DFT results

Experiment gives Cl2 (solid, Cmce) a density of 2030 kg/m³ (solid at low temperature). According to HSE06+D3, Cl (space group Pbca) has a lattice constant a of 7.699 Å, a lattice constant b of 7.936 Å, a lattice constant c of 8.563 Å, a density of 1.800 g/cm³, a mean distance to the nearest neighbour of 1.970 Å and a shortest distance from Cl to its first shell of neighbours of 1.970 Å.
At the EV93 level, YNaSn2S4 (space group P2/m) (remark: doubtful) shows a mean electron effective mass of 0.47 m_e.
According to LDA, Mg2Ir3Ga (space group R-3m) has a volume of 15.8 Å³/atom.
According to OFR2, AgCrF5 (space group Immm) (ferromagnetic order) has a spin polarisation near the Fermi level of 76.46 % and a largest spin moment on one atom of 2.075 μB.
According to rVV10, C34H24Se2 (space group C2/c) has a bulk modulus of 15 GPa.
At the LDA level, Cr2ZrS4 (space group C2/m) (non-spin-polarized) shows a density of states within about 0.4 eV of the Fermi level of 0.864 states/eV per atom.
At the rVV10 level, S2As2O9 (space group P21/c) shows a mean electron effective mass of 1.27 m_e.
At the DD-r²SCANH level, Ba4YAsO8 (space group Cmmm) shows a calculated band gap of 5.59 eV.
When ZrS2 (P-3m1) is measured, the bulk modulus is 32.7 GPa (powder, synchrotron XRD without pressure medium). At the LDA level, 1T-ZrS2 (space group P-3m1) shows a bulk modulus of 46 GPa.
At the r²SCAN+D3(BJ) level, Cu2MoCl6 (space group R-3) (-1.5% (0001) biaxial strain) shows a density of states within about 0.2 eV of the Fermi level of 0.467 states/eV per atom, a spin polarisation near the Fermi level of 99.95 %, a largest spin moment on one atom of 2.026 μB, an energy relative to the unstrained cell of 2.757 meV/atom and a mean in-plane stress, positive in tension of -1.242 GPa.
At the PBEsol level, Na3WO4 (space group I-42m) (remark: doubtful: a missing or small moment may come from starting with too little spin, or none) shows a density of states within about 0.2 eV of the Fermi level of 0.422 states/eV per atom.
At the AM05 level, MgSc2Fe (space group P4/mmm) (+2% equibiaxial strain in (001), other strain components zero) (remark: doubtful) shows a mean Fermi velocity of 3.120 10⁵ m/s.
At the optB88-vdW level, LaPo (space group Fm-3m) shows a formation energy of -1.30 eV/atom.
At the r²SCAN50 level, KTi2NbO6 (space group C2/m) shows a calculated band gap of 4.14 eV.
At the SCAN level, K3AsP2 (space group C2/c) (remark: doubtful) shows a hole mass (harmonic mean over directions) of 2.313 m_e.
According to PBEsol+DMFT, RuWO5 (space group C2/c) has a largest lasting moment of a d shell in the paramagnet of 1.358 μB and a largest instantaneous moment of a d shell of 1.887 μB.
According to r2SCAN, BaPbO2 (space group P4/mmm) (at the lattice parameters of BaCaO2) has a mean distance to the nearest neighbour of 2.616 Å and a mean distance from the Pb site to its 6 nearest neighbours of 2.623 Å.
In the lab, Sr2La2NiW2O12 (R-3) at ambient pressure shows an ordered moment of 1.84 μB (for Ni, 1.7 K, neutron powder diffraction). According to HSE06, Sr2La2NiW2O12 (space group R-3m) (at a pressure of 5 GPa) has a largest spin moment on one atom of 1.695 μB.
At the PBEsol level, B2 NiHf (space group Pm-3m) shows a density of 12.68 g/cm³, a mean distance to the nearest neighbour of 2.722 Å, a lattice constant a of 3.144 Å and a mean distance from the Hf site to its 8 nearest neighbours of 2.722 Å.
At the LDA level, a two-dimensional (2D) nanosheet of InGaSSe shows a hole mass (harmonic mean over directions) of 0.676 m_e.
According to HSE06, Rb4TeSSe4 (space group Cm) (+2.4% biaxial strain in the (100) plane) has a longest distance from Te to its first shell of neighbours of 2.540 Å.
In experiments on AgC2N3 (Pnma), the volume is 14.53 Å³/atom (diffraction). At the rVV10 level, AgC2N3 (space group Cmcm) shows a volume of 14.1 Å³/atom.
At the r2SCAN level, Ag2NiCu2Al5 (space group Cm) shows a volume of 14.9 Å³/atom.
At the r2SCAN level, V2CrRu9 (space group P4/mmm) shows a density of 11.03 g/cm³, a mean distance to the nearest neighbour of 2.642 Å, a lattice constant a of 3.763 Å, a lattice constant c of 11.30 Å and a mean distance from the Ru site to its 12 nearest neighbours of 2.662 Å.